First-principles data

S<sub>6</sub>W<sub>2</sub>Zr (P3m1), -0.5% biaxial strain in the (0001) plane | PBE+D3(BJ) | lattice parameter along the a axis: 3.254 Å | c-axis length: 17.96 Å | ρ: 6.566 g/cm3 | mean nearest-neighbor separation: 2.453 Å | minimum first-shell distance around W: 2.426 Å | d<sub>max</sub> from W to its first coordination shell: 2.429 Å
AlN<sub>3</sub>Sc<sub>2</sub> (P-3m1), -1.6% uniaxial strain along [0001] | r²SCAN | total energy per atom referenced to zero strain: 4.112 meV per atom | stress along the uniaxial loading direction (positive for tension): -7.601 GPa
ordered Cd<sub>0.5</sub>Mg<sub>0.5</sub>Se (P3m1) | GGA-PBE | harmonic mean of the directional hole effective masses: 0.351 m_0
O<sub>6</sub>PSbSr<sub>2</sub> (Fm-3m) | MACE-MPA-0 (machine-learned potential) | lowest optical phonon frequency at Γ (imaginary shown as negative): -125.3 cm⁻¹
rock-salt AgCl | PET-MAD-S 1.6 (machine-learned potential) | volume per atom: 21 Å^3/atom; vs experimental value: volume = 21.33 Å³/atom (diffraction)
ordered SnHf<sub>0.5</sub>Ti<sub>0.5</sub>O<sub>3</sub> (Amm2), +2.4% uniaxial strain along [001] | PET-MAD-S 1.6 (machine-learned potential) | total energy per atom referenced to zero strain: 2.487 meV per atom | stress along the uniaxial loading direction (positive for tension): 2.411 GPa
Bi<sub>4</sub>I<sub>4</sub>SSe<sub>3</sub> (Pm) | PBE+D3(BJ) | ρ: 7.101 g/cm3 | mean nearest-neighbor separation: 2.892 Å | lattice parameter along the a axis: 8.616 Å | b-axis lattice constant: 4.193 Å | c-axis length: 10.44 Å | conventional unit cell angle β: 90.64 deg
Al<sub>2</sub>LuO<sub>6</sub>Sc (P2<sub>1</sub>/c) | GGA-PBEsol | computed smallest direct gap: 3.036 eV
PbS, two-dimensional (2D) nanosheet | PW91 | CBM depth below vacuum: 2.8 eV
CoNi4Si10 (R-3m), +1% uniaxial strain along [0001] | GFN1-xTB (tight binding) | volume per atom: 15 Å^3/atom
HfO<sub>4</sub>Si (P312) | SevenNet-0+D3(BJ) (machine-learned potential) | ΔH<sub>f</sub>: -3.1 eV/atom; vs experimental value: HfO4Si (hafnon (zircon structure), I41/amd): formation enthalpy = -2050.6 kJ/mol (298 K, drop solution calorimetry)
Ti2TaCu3 (P3m1) | GGA-PBEsol | lattice parameter along the a axis: 2.741 Å | c-axis length: 13.31 Å | ρ: 8.959 g/cm3 | mean nearest-neighbor separation: 2.654 Å | minimum first-shell distance around Ti: 2.675 Å | d<sub>max</sub> from Ti to its first coordination shell: 2.974 Å
Al<sub>2</sub>B<sub>3</sub>N<sub>5</sub> (C2), -1.5% biaxial strain in the (001) plane | GGA-PBEsol | computed smallest direct gap: 3.618 eV
Hf3S5Se, sheet | rev-vdW-DF2 | lowest optical phonon frequency at Γ (imaginary shown as negative): 45.74 cm⁻¹
ordered W<sub>0.5</sub>Mo<sub>0.5</sub>S<sub>0.5</sub>Se<sub>1.5</sub> (P3m1) | HSE | computed smallest direct gap: 2.007 eV
O<sub>3</sub>W (Pm-3m), +1.6% biaxial strain in the (110) plane | HSEsol | computed smallest direct gap: 2.670 eV; vs experimental value: unstrained O3W (P21/c): smallest direct gap = 3.5 eV (direct optical gap, photoelectrochemical)
GaPbV<sub>6</sub> (Pm-3) | SCAN (remark: doubtful: it includes the strain energy of another functional's geometry) | ΔH<sub>f</sub>: 0.0 eV/atom
ordered Au<sub>2</sub>PbP<sub>1.5</sub>Sb<sub>0.5</sub> (Cm), +2% uniaxial strain along [100], other dimensions held | GGA-PBE | electronic density of states near the Fermi level (within about 0.2 eV): 0.342 states/eV per atom
Br<sub>2</sub>FNa (P4/mmm) | revTPSS | electron band mass: 0.37 m_0
O<sub>4</sub>SiTi (F-43m), started as I-4 | GGA-PBEsol | ΔH<sub>f</sub>: -3.0 eV/atom
ordered InTe<sub>0.5</sub>Se<sub>0.25</sub>S<sub>0.25</sub> (Cm), -1.5% biaxial strain in the (100) plane | GGA-PBE | total energy per atom referenced to zero strain: 2.183 meV per atom | avg. in-plane stress (+ = tension): -0.754 GPa
ordered W<sub>0.25</sub>Mo<sub>0.75</sub>S<sub>2</sub> (Pmm2) | PET-OMAD-S+D3(BJ) (machine-learned potential) (remark: without LO-TO splitting) | highest-frequency Γ mode without LO–TO splitting: 469 cm⁻¹
Hf3Nb3CrN7 (Cm), -1.5% biaxial strain in the (010) plane | DFT-LDA | d<sub>max</sub> from Cr to its first coordination shell: 2.164 Å | perpendicular strain ε<sub>⊥</sub> along the (010) normal: 1.091 %
NbTa (R-3m) | PET-OMat-S (machine-learned potential) | C<sub>11</sub>: 150.1 GPa | C<sub>12</sub>: 209.4 GPa | C<sub>13</sub>: 149.4 GPa | C<sub>33</sub>: 206.3 GPa | C<sub>44</sub>: -41.02 GPa